Calculated properties

With PBE0, we obtain for KNO2 (space group Imm2) a calculated smallest direct gap of 5.325 eV.

With rigid-ion Morse (force field), we obtain for GeO6Si2 (space group No. 5) (biaxially strained by -4.5% in the (001) plane, cell otherwise fixed) an energy relative to the unstrained cell of 14.62 meV/atom and a mean in-plane stress, positive in tension of -4.182 GPa.

Calculations on Mg6S7Zn (space group No. 166) ([0001] axis strained uniaxially by -2%) with PET-OMat-S+D3(BJ) (machine-learned potential) yield an energy relative to the unstrained cell of 2.925 meV/atom and a uniaxial stress, positive in tension of -2.696 GPa.

Experiment gives GeMgN2 (Pna21) a band gap of 4.28 eV (film, optical transmittance). With HSE06@PBE, we obtain for orthorhombic GeMgN2 (space group No. 33) ([001] axis strained uniaxially by -0.75%) a calculated band gap of 4.08 eV.

Calculations on C2HfSi (space group No. 156) with GGA-PBEsol yield a hole mass (harmonic mean over directions) of 0.744 m_e.

With TPSS, we obtain for NbSi6Ta2 (space group No. 21) ((001) biaxial strain, ε = +3%) a density of states within about 0.2 eV of the Fermi level of 0.341 states/eV per atom.

With LDA, we obtain for Ge3IrLa (space group No. 107) (pressure: 4 GPa) a density of states within about 0.2 eV of the Fermi level of 0.303 states/eV per atom.

Calculations on GeO6SiSn (space group No. 3) with SevenNet-0 (machine-learned potential) yield a volume of 17.6 Å³/atom.

Calculations on AlO4Sb (space group No. 20) (pressure: 1.5 GPa) with GGA-PBE yield a density of 3.598 g/cm³, a mean distance to the nearest neighbour of 1.788 Å and a shortest distance from Al to another atom of 1.766 Å.

In experiments on MnTe (P63/mmc), the volume is 25.08 Å³/atom (diffraction). Calculations on MnTe (space group No. 194) with PET-OMat-S (machine-learned potential) (remark: doubtful: it relaxed to a cell whose proportions differ from the given one's by over 8%) yield a volume of 23.2 Å³/atom.

With GGA-PBE, we obtain for BeK4P2 (space group No. 166) an electron effective mass of 0.30 m_e.

Calculations on F4Li2Mn (space group No. 65) ((001) biaxial strain, ε = -2%) with PBE+U yield a magnetic moment of 0.71 μB/atom.

Calculations on Si8C7Ge (space group P3m1) with LDA (VWN) yield a density of states within about 0.4 eV of the Fermi level of 0.110 states/eV per atom.

Calculations on Br3HgRb (space group No. 221) with GGA-PBE yield a density of 4.842 g/cm³, a mean distance to the nearest neighbour of 3.059 Å, a lattice constant a of 5.649 Å and a mean distance from the Hg site to its 6 nearest neighbours of 2.825 Å.

Calculations on RuO2 (space group P42/mnm) with GGA-PBE yield a resistivity times mean free path, ρλ (along c) of 11.37 10⁻¹⁶ Ω m².

Calculations on B6La (space group No. 221) (lattice parameters set to GdB6 values) with GGA-PBEsol yield a calculated band gap of 0.00 eV.

Calculations on CdHgTe2 (space group No. 156) ([1-100] axis strained uniaxially by +1.2%) with GGA-PBE yield a mean transverse strain of -0.401 %.

With GGA-PBEsol, we obtain for AgCuInSn (space group No. 6) ((001) biaxial strain, ε = -2.4%) a longest distance from In to its first shell of neighbours of 3.235 Å.

With GFN1-xTB (tight binding), we obtain for SnSiGe2 (space group P-4m2) a volume of 25.2 Å³/atom.

With r²SCAN, we obtain for a sheet of SnSe2 (+2.4% biaxial strain in its plane) an ionization potential of 6.57 eV.

Calculations on Ge2Sc2Te5 (space group No. 164) ([1-100] axis strained uniaxially by +1%) with GLLB-SC yield a calculated smallest direct gap of 1.275 eV.

With GGA-PBEsol, we obtain for CuInPb2 (space group No. 123) (remark: without LO-TO splitting) a highest zone-center phonon of 121 cm-1.

With PET-OMat-S (machine-learned potential), we obtain for AlGaIn2Sb4 (space group No. 160) a bulk modulus of 42 GPa.

With MACE-MPA-0 (machine-learned potential), we obtain for CdZn3O4 (space group P3m1) (+1.5% biaxial strain in the (0001) plane) a volume of 13.7 Å³/atom.

With GGA-PBEsol, we obtain for MgO3Ti (space group No. 99) (remark: doubtful) an electron effective mass of 1.02 m_e.

With PET-MAD-S 1.6 (machine-learned potential), we obtain for Ba2MoO8W (space group No. 82) a volume of 16.8 Å³/atom.

With GGA-PBEsol, we obtain for LuMg8Rb2Sb8Y (space group No. 12) ((001) biaxial strain, ε = +2%) a lattice constant a of 15.53 Å, a lattice constant b of 9.502 Å, a lattice constant c of 11.14 Å, a density of 4.480 g/cm³, a mean distance to the nearest neighbour of 2.925 Å and a shortest distance from Mg to its first shell of neighbours of 2.807 Å.

With GGA-PBEsol, we obtain for FePt4Co3 (space group P-4m2) a magnetic moment of 1.14 μB/atom.

Calculations on CoCu2Al2 (space group Imm2) with r²SCAN yield a density of states within about 0.2 eV of the Fermi level of 0.420 states/eV per atom.

Calculations on Li2NbO6Ta (space group No. 146) with PBE+U yield a volume of 10.9 Å³/atom.

Calculations on Ni2GaAl (space group P4/mmm) (+2% biaxial strain in the (110) plane) with SCAN yield a density of states within about 0.2 eV of the Fermi level of 0.444 states/eV per atom and a mean Fermi velocity of 6.573 10⁵ m/s.

With GGA-PBEsol, we obtain for CrB4 (space group Immm) (+1% biaxial strain in the (010) plane) a longest distance from B to its first shell of neighbours of 1.845 Å and a strain normal to the (010) plane of -0.311 %.